First-principles data

At the PET-OMat-S (machine-learned potential) level, ordered In0.5Al0.5Sb in P3m1 shows an elastic constant C44 of 18.59 GPa, a Poisson's ratio (Hill) of 0.280, an empirical Vickers hardness estimate of 3.312 GPa, a v_L (polycrystal) of 3.865 km/s, a transverse elastic wave velocity in the polycrystal of 2.136 km/s and a θ_D from elastic constants of 220.3 K.
According to DFT (PBEsol), a two-dimensional structure of MnTiCl6 (-1.2% equibiaxial in-plane strain) has a valence band maximum below the vacuum level of 6.1 eV.
According to DFT (PBE), In2AlP2As in I-4m2 has an E_f of -0.4 eV per atom.
At the DFT (PBE) level, Mg2AuCu3 in R-3m ((0001) in-plane biaxial strain of -0.75%) shows a cell length a of 4.961 Å, a c-axis lattice parameter of 13.14 Å, a density of 7.757 g/cc, an average nearest-neighbor distance ⟨d_NN⟩ of 2.652 Å, a distance from gold to the closest atom in its first coordination shell of 2.617 Å and a longest Au–neighbour distance in the first coordination sphere of 2.926 Å.
According to DFT (PBEsol), SiTa in P6_3/mmc has an atomic volume of 16 Å3/atom.
In the lab, TiN (Fm-3m) shows a volume of 9.49 Å³/atom (diffraction). At the DFT-LDA level, rock-salt TiN in Fm-3m shows an atomic volume of 9 Å3/atom.
At the DFT (PBEsol) level, Sr2HfTiO6 in I4/m shows an E_f of -3.3 eV per atom.
According to SCAN, LiFeC2O6 in R32 has a maximum spin magnetic moment on a single atom of 4.159 μB.